First-principles data

BaSrPd<sub>2</sub>Si<sub>2</sub>Ge<sub>4</sub> [Amm2] by vdW-DF3-opt1 => density of states within about 0.4 eV of the Fermi energy 0.355 states/eV per atom, alloy formation enthalpy from the I4mm parent compounds BaPdSiGe<sub>2</sub> and SrPdSiGe<sub>2</sub> 2.269 meV/atom
SrCaNi2Zn [Imm2] by DFT-LDA => density of states within about 0.2 eV of the Fermi energy 0.534 states/eV per atom
NaLi<sub>2</sub>BiBr<sub>6</sub> [R-3], biaxially strained by +2.25% in the (0001) plane by DFT (PBEsol) => atomic volume 30 A^3/atom
CoBi<sub>2</sub>O<sub>6</sub> [P-31m] by hybrid DFT (HSE06) => atomic volume 13 A^3/atom
LaLuS2 [R-3m] by hybrid DFT (HSE06) => calculated bandgap energy 0.0 eV
Ta<sub>2</sub>NbIr [P4/mmm] by r²SCAN+SOC => atomic volume 17 A^3/atom
Zr4CSb2P [P-3m1] by DFT-LDA => E<sub>f</sub> -1.0 eV/atom
MgTaRh<sub>2</sub> [P4/mmm] by hybrid DFT (HSE06) (remark: doubtful: it relaxed to a cell whose proportions differ from the given one's by over 8%) => density of states within about 0.2 eV of the Fermi energy 0.404 states/eV per atom, avg. Fermi velocity v<sub>F</sub> 6.282 10⁵ m/s
AcScTeO6 [P312], +2% uniaxial strain along [0001] by DFT (PBEsol) => total energy per atom referenced to zero strain 1.781 meV/atom, uniaxial stress (tension positive) 2.179 GPa
Zr<sub>2</sub>MoTiSi<sub>4</sub> [Pm] by DFT (PBEsol) => lowest zone-center optical phonon frequency (negative if imaginary) 139.3 cm^-1
Y<sub>2</sub>ZnCo<sub>3</sub> [R-3m] by DFT (r2SCAN) (remark: doubtful: it relaxed to a cell whose proportions differ from the given one's by over 8%; without LO-TO splitting) => ω<sub>max</sub>(Γ) 230 cm^-1
AgYSSe [R3m] by DFT (r2SCAN) => electron effective mass 0.95 m_0
WCu<sub>2</sub>Ni [P4/mmm] by SOGGA => density of states within about 0.2 eV of the Fermi energy 1.402 states/eV per atom, avg. Fermi velocity v<sub>F</sub> 2.373 10⁵ m/s
Hg6ZnS2Se5 [R3m], on the lattice of Cd6ZnS2Se5 by DFT (r2SCAN) => lowest zone-center optical phonon frequency (negative if imaginary) 12.33 cm^-1
Ga4SnAs2Se [I-42m] by hybrid DFT (HSE06) => electron effective mass 0.05 m_0
Mg<sub>2</sub>CdZn<sub>2</sub>Te<sub>5</sub> [I-4m2] by AM05+U => calculated bandgap energy 1.5 eV
InAlB<sub>2</sub>N<sub>4</sub> [Pm], -2.25% strain applied along the [001] axis by revPBE0 => calculated min. direct gap 4.443 eV
SrCaAuAs [F-43m] by TASK => electron effective mass 0.19 m_0
magnesium boronitride [P4/mmm], biaxially strained by -1% in the (001) plane by DFT (PBEsol) => atomic volume 11 A^3/atom; vs observed: unstrained Mg3BN3 (P63/mmc): volume 12.46 Å³/atom (diffraction)
Mg<sub>4</sub>Zn<sub>3</sub>O<sub>7</sub> [I4/mmm] by DFT (r2SCAN) => calculated min. direct gap 3.550 eV
BaSr<sub>3</sub>Co<sub>2</sub>Pd<sub>2</sub>N<sub>2</sub> [Fmmm], biaxially strained by -0.5% in the (010) plane by PET-MAD-S 1.6 (machine-learned potential) (remark: without LO-TO splitting) => ω<sub>max</sub>(Γ) 888 cm^-1
CsAuBr2 [C2/m, no. 12] by optB88-vdW => highest zone-center phonon frequency of the computed cell 241.8 cm^-1
Hg<sub>4</sub>SeS<sub>3</sub> [Amm2] by DFT (PBEsol) => E<sub>f</sub> -0.2 eV/atom
Ta<sub>3</sub>Nb [Cmcm] by hybrid DFT (HSE06) => density of states within about 0.2 eV of the Fermi energy 1.168 states/eV per atom
In<sub>2</sub>Al<sub>2</sub>N<sub>3</sub>As [Cmm2] by hybrid DFT (HSE06) => E<sub>f</sub> -0.3 eV/atom
Mg<sub>3</sub>Y<sub>2</sub>O<sub>6</sub> [R3m] by DFT (PBEsol) => static dielectric constant κ 13
GaB<sub>4</sub>As<sub>4</sub>Sb [Imm2], in the unit cell of GaB<sub>4</sub>P<sub>4</sub>Sb by DFT (r2SCAN) (remark: doubtful: the gap is so narrow that the bands may be crossed or inverted) => calculated bandgap energy 0.1 eV
Cu2CdSiSe2Te2 [Fmm2] by PET-OMAD-S (machine-learned potential) => arithmetic mean of the Voigt and Reuss shear moduli 21.41 GPa, polycrystalline Young's modulus (Hill) 57.32 GPa, Poisson's ratio ν<sub>H</sub> in the Hill approximation 0.339, longitudinal acoustic velocity (polycrystalline average) 3.907 km/s, polycrystalline transverse sound velocity 1.931 km/s, Debye characteristic temperature from elastic data 221.9 K
beta-ZrSi [Cmcm], +2% biaxial strain in the (010) plane by DFT (PBEsol) => atomic volume 18 A^3/atom; vs observed: unstrained ZrSi (Cmcm): volume 17.49 Å³/atom (diffraction)
Ag<sub>2</sub>CuAl [Pmmm] by DFT-LDA => density of states within about 0.2 eV of the Fermi energy 0.272 states/eV per atom, avg. Fermi velocity v<sub>F</sub> 11.24 10⁵ m/s
TiMo<sub>2</sub>Zr<sub>6</sub>N<sub>3</sub> [C2/m] by PET-OMat-S (machine-learned potential) => E<sub>f</sub> -0.8 eV/atom
rhombohedral barium titanium oxide [R3m], (10-10) plane strained biaxially by +3%, remaining dimensions unchanged by hybrid DFT (HSE06) => calculated min. direct gap 4.633 eV; vs observed: unstrained BaTiO3 (tetragonal, P4mm): smallest direct gap 3.13 eV (single crystal, 298 K, from k^2 extrapolation, optical absorption edge)